Crystal; Space group; Case; Method; Remark; Result; expt.
ordered ScGa0.5Al0.5O3; P-6m2; at 12 GPa; PBE; -; hole mass (harmonic mean over directions) 1.087 m_e; -
CoGeCrO4; Pnma; -; PBE+U; -; energy of formation -1.83 eV/atom; -
HfSi3O8; C2/m; -; PBE; doubtful: it includes the strain energy of another functional's geometry; energy of formation -2.62 eV/atom; -
Ti2CaPbO6; P4/mmm; at 8 GPa; r2SCAN; -; volume 11.4 Å³/atom; -
β-silicon nitride; -; +4.5% shear strain between [1-100] and [11-20]; HSE06@PBE; -; calculated smallest direct gap 5.949 eV; unstrained Si3N4 (γ, spinel, Fd-3m): band gap = 5.05 eV
β-Ag2Te; P21/c; -3% biaxial strain in the (010) plane; PBEsol; -; "lattice constant a 7.598 Å; lattice constant b 4.572 Å; lattice constant c 8.715 Å; density 8.921 g/cm³; mean distance to the nearest neighbour 2.758 Å; shortest distance from Ag to its first shell of neighbours 2.750 Å"; "Ag2Te (monoclinic beta phase, P21/c): a = 8.162, b = 4.467, c = 8.973 Å (P21/c setting, on the paper's own axes); unstrained Ag2Te (hessite, P21/c): density = 8.4 g/cm³ (calculated from X-ray cell)"
lithium chloride; Pm-3m; -; PET-OMAD-S+D3(BJ) (machine-learned potential); -; energy relative to the rocksalt structure 282.1 meV/atom; -
C5Si; P3m1; +1.5% biaxial strain in the (0001) plane; PBEsol; -; volume 7.4 Å³/atom; -